aluminum arsenide, uniaxially strained by +4.5% along [001], zero transverse strain by GW (G0W0 from PBE) -> calculated direct band gap 2.223 eV [observed: unstrained AlAs (F-43m): smallest direct gap = 3.01 eV (300 K)]
tantalum disilicide (space group I4/mmm) by DFT (PBEsol) -> D(EF) 0.281 states/eV per atom, Fermi-surface average of vF 7.701 10⁵ m/s, relative energy E_rel (reference: Fddd structure) 36.47 meV per atom
Rb2SeCl3I3 (space group R3m), at 4 gigapascals by PBE+D3(BJ) -> reciprocal of the direction-averaged inverse hole effective mass 0.797 m₀
Na3In3P2 (space group Pmmm) by DFT (PBEsol) -> atomic volume 30.2 Å³ per atom
6H-SiC (space group P63mc) by non-SCC DFTB (tight binding) -> atomic volume 10.5 Å³ per atom [observed: volume = 10.36 Å³/atom (6-layer polytype, diffraction)]
Cd3ZnS3Se (space group Imm2) by DFT (PBEsol) -> atomic volume 24.0 Å³ per atom
Re2S3Se (space group Cm) by r2SCAN+rVV10 (remark: doubtful: it includes the strain energy of another functional's geometry) -> formation energy -0.43 eV per atom
NiB (space group Cmcm) by DFT (PBEsol) -> atomic volume 7.8 Å³ per atom [observed: volume = 8.02 Å³/atom (diffraction)]
Sn2Ni2CuAg3 (space group Pm), uniaxial [001] strain of -1% by r2SCAN meta-GGA -> maximum distance from Cu to its first-shell neighbors 2.904 Å, avg. transverse strain εT 0.411 %
Nb2S3Se (space group P3m1), at 1.5 GPa by r2SCAN+D3(BJ) -> atomic volume 19.5 Å³ per atom
GeSi7 (space group Pmm2), sheared by +3% between the [100] and [010] axes by Tersoff (force field) (remark: without LO-TO splitting) -> highest Γ-point phonon frequency 533 1/cm
selenium (space group P3_121) by DFT-LDA -> polycrystalline shear modulus in the Voigt-Reuss-Hill approximation 25.21 GPa, modulus of elasticity (Hill average) 62.24 GPa, C11 52.41 GPa, C12 15.23 GPa, C13 36.59 GPa [observed: Se (amorphous): shear modulus = 3.69 GPa (derived from measured elastic constants), Young's modulus = 9.62 GPa]